DFT results

GaInCu2O4 (C2/m) (2.5 GPa) was studied in MACE-MPA-0 (machine-learned potential), where its volume equals 12.7 Å³/atom.
In4AlGaAs4Sb2 (P3m1) was studied in GGA-PBEsol, where its volume equals 28.5 Å³/atom.
Within SevenNet-0 (machine-learned potential), SnRbCsCl6 (F-43m) is found to have a volume of 33.4 Å³/atom.
Within GGA-PBEsol, cubic GeTe (Fm-3m) is found to have a volume of 25.6 Å³/atom. Experiment gives GeTe (Fm-3m) a volume of 27.27 Å³/atom (diffraction).